Crystal & Space group & Case & Theory & Result & experiment \\
\hline
Sn7Au2Ni4 & - & (001) film, around 8 Å in thickness, indices relative to the ordered structure's axes, outermost Sn exchanged for In & HSEsol & calculated energy band gap 0.00 eV & - \\
rhombohedral TiBaO3 & R3m, no. 160 & Gd on the Ti site (Gd_Ti), 1 in every 7 substituted & DFT-PBEsol & calculated largest Eg near the Fermi energy 2.432 eV; calculated energy gap between occupied and unoccupied states 0.000 eV & undoped TiBaO3 (P4mm): band gap 3.1 eV (powder, diffuse reflectance) \\